Ta2CrCu (space group Fm-3m) / LDA / volume 14 Å³/atom
Rb2Sc2F4Br3Cl (space group I4mm, No. 107) / HSE06 / volume 25 Å³/atom
Ce2N2Te (space group P-3m1, No. 164) / PBEsol / volume 20 Å³/atom
TaNbAu8 (space group Cmmm, No. 65) / SevenNet-0 (machine-learned potential) (remark: doubtful: it relaxed to a cell whose proportions differ from the given one's by over 8%) / volume 18 Å³/atom
PbSn3Te2Se2 (space group Cmmm) / MACE-MPA-0 (machine-learned potential) / volume 31 Å³/atom
SnPb3C2Ge2 (space group Pmm2, No. 25), +1.6% biaxial strain in the (001) plane / HSE06 / volume 24 Å³/atom
In6P2As3Sb (space group P3m1, No. 156) / GFN1-xTB (tight binding) / volume 28 Å³/atom
iridium trifluoride (space group R-3c, No. 167) / PBEsol / volume 12 Å³/atom; vs experiment: volume = 12.13 Å³/atom (diffraction)
Pd5SiP (space group P4/mmm, No. 123) / LDA / volume 14 Å³/atom
Cr4Ru (space group I4/m, No. 87), +1% biaxial strain in the (001) plane / PBEsol / volume 12 Å³/atom
SrBi2O4 (space group C2/m) / rVV10 / volume 18 Å³/atom
In3Al2P4Sb (space group Imm2) / r2SCAN / volume 25 Å³/atom
KRbAsOF5 (space group Imm2, No. 44) / AM05 / volume 18 Å³/atom
Zn3In3AsP2Te3 (space group Cm, No. 8) / PBEsol / volume 27 Å³/atom
Hf2InC (space group R3m) / TM / volume 17 Å³/atom
CaCdAsCl (space group R-3m, No. 166) / PET-OMAD-S+D3(BJ) (machine-learned potential) / volume 23 Å³/atom
MgLaAuGa (space group F-43m, No. 216) / SCAN / volume 22 Å³/atom
TiV2 (space group Cmmm, No. 65) / BEEF-vdW / volume 15 Å³/atom
BaCaAu2As2 (space group C2/m) / HSE06 / volume 25 Å³/atom
LaPd2Si (space group R-3m, No. 166) / LDA / volume 19 Å³/atom
VMoGe4 (space group C2/m, No. 12) / SevenNet-0 (machine-learned potential) / volume 15 Å³/atom
Ge3Se4O2 (space group P1, No. 1), +2.4% biaxial strain in the (010) plane / PBEsol / volume 23 Å³/atom
YCuTl5 (space group P4/mmm, No. 123) / mBEEF / volume 25 Å³/atom
Ni3Ag3Sn2 (space group P-6m2, No. 187) / r2SCAN / volume 16 Å³/atom